PBEsol run on ScIn2AlO6 (R3), +2% uniaxial strain along [1-100] finished: strain energy = 3.120 meV/atom, σ_uniaxial (tensile > 0) = 4.599 GPa
r²SCAN run on Zn2MnFe3O8 (C2/m) finished: total magnetic moment per atom = 0.07 Bohr magnetons per atom
PET-MAD-S 1.6+D3(BJ) (machine-learned potential) run on GaS (R-3m), [1-100] axis strained by -3%, remaining dimensions unchanged finished: strain energy = 7.639 meV/atom, σ_uniaxial (tensile > 0) = -3.898 GPa
PBE run on PtPd2NiGe4 (Pm) finished: minimum first-shell coordination distance d_min of Pt = 2.489 Å, longest Pt bond length in the first coordination shell = 3.002 Å
PBE run on FeSi-type BeAu finished: electronic DOS in a window of about ±0.2 eV centered on the Fermi energy = 0.233 states/eV per atom
PBEsol run on In4AsSb3 (P-43m), same cell size and shape as Ga4AsSb3 finished: computed lowest direct bandgap = 0.306 eV
PBEsol run on Ni6Ge2P (P-62m) finished: unit-cell parameter a = 6.099 Å, lattice parameter c = 3.173 Å, ρ_calc = 8.585 g cm⁻³, mean nearest-neighbor separation = 2.279 Å, minimum first-shell coordination distance d_min of Ni = 2.208 Å, longest Ni bond length in the first coordination shell = 2.728 Å
r²SCAN run on NaLaHfSnO6 (I-4), +0.8% uniaxial strain along [110] finished: avg. transverse strain ε_T = -0.169 %
WC run on HfZrO4 (C2/m), C2/m order with 75% unlike pairs (remark: doubtful: it includes the strain energy of another functional's geometry) finished: energy measured from that of the C2/m ordering with an unlike-pair fraction of 25% = 0.447 meV/atom
MACE-MPA-0 (machine-learned potential) run on SnHf2GeO8 (Cmm2) finished: bulk modulus B = 191 GPa
r²SCAN+D3(BJ)-ATM run on YInAlGaO6 (R3), +1% biaxial strain in the (0001) plane, other dimensions held finished: computed bandgap energy = 3.37 eV
PBEsol run on Ge5Si (P-3m1), ε_biax = -2% in the (0001) plane (remark: without LO-TO splitting) finished: maximum zone-center phonon frequency (no LO-TO splitting) = 402 cm^-1
r²SCAN run on Sn2NaAs2 (R-3m), ε_biax = -0.75% in the (0001) plane finished: cell volume per atom = 25.6 A^3/atom [observed: unstrained Sn2NaAs2 (R-3m): volume 25.55 Å³/atom (diffraction)]
PBE+D3 run on Zn2Cd4Se3Te3 (Cm), uniaxial strain ε = -3.6% along [010] finished: CBM effective mass = 0.06 m_e
PBE run on cubic Laves phase V2Zr finished: electronic DOS in a window of about ±0.2 eV centered on the Fermi energy = 2.063 states/eV per atom, G_Hill = 8.72 GPa, polycrystalline Young's modulus (Hill) = 25.64 GPa, second-order elastic constant C11 = 154.8 GPa, second-order elastic constant C12 = 131.9 GPa, second-order elastic constant C44 = 7.26 GPa [observed: Young's modulus 54.5 GPa (resonant ultrasound spectroscopy)]
PBE+U run on CoCu2F6 (P-3m1) finished: cell volume per atom = 12.2 A^3/atom
vdW-DF run on Li2TiMoO6 (P4/mmm) finished: cell volume per atom = 11.8 A^3/atom
PBE+D3(BJ) run on TiBr4 (C2/c) finished: directionally averaged hole effective mass (harmonic mean) = 0.914 m_e
HSE06@PBE run on Sn2S3Se (P3m1) finished: computed lowest direct bandgap = 1.411 eV
PET-MAD-S 1.6 (machine-learned potential) run on NaLiB2F8 (Amm2) finished: cell volume per atom = 11.0 A^3/atom
PET-OMat-S (machine-learned potential) run on Hg8SSe4Te3 (P3m1) finished: cell volume per atom = 32.6 A^3/atom
SevenNet-l3i5 (machine-learned potential) run on PbCuCaO4 (I4mm) finished: formation energy per atom = -1.27 eV per atom
rSCAN run on MoP (P-6m2), +2.4% biaxial strain in the (0001) plane, other dimensions held finished: electronic DOS in a window of about ±0.2 eV centered on the Fermi energy = 0.442 states/eV per atom, average Fermi velocity = 5.596 10⁵ m/s, strain energy = 23.69 meV/atom, direction-averaged in-plane stress σ_ip (positive for tension) = 10.40 GPa
GLLB-SC run on wurtzite MgTe, starting prototype: wurtzite finished: computed lowest direct bandgap = 4.571 eV [observed: band gap 3.49 eV (β, wurtzite, direct)]
HSE06@PBE run on SnSi4Ge5 (I-4), -0.8% uniaxial strain along [001] finished: computed bandgap energy = 0.97 eV
LDA run on NiMo6Te8 (R-3), same cell size and shape as Mo6NiSe8 finished: electronic DOS in a window of about ±0.4 eV centered on the Fermi energy = 0.549 states/eV per atom
PBE+D3(BJ) run on InSbS3 (R3m) finished: cell volume per atom = 22.9 A^3/atom
r²SCAN run on Mg4TeSe3 (P-43m) finished: directionally averaged hole effective mass (harmonic mean) = 0.534 m_e
PET-OMat-S (machine-learned potential) run on AlCr2B2 MAB phase finished: cell volume per atom = 9.4 A^3/atom
rev-vdW-DF2 run on Pb3Sn3C4Ge2 (P3m1) finished: cell volume per atom = 21.7 A^3/atom
r²SCAN run on WSnK2O6 (Fm-3m) finished: formation energy per atom = -2.19 eV per atom
rSCAN run on rutile VO2, in the ferromagnetic phase finished: total magnetic moment per atom = 0.33 Bohr magnetons per atom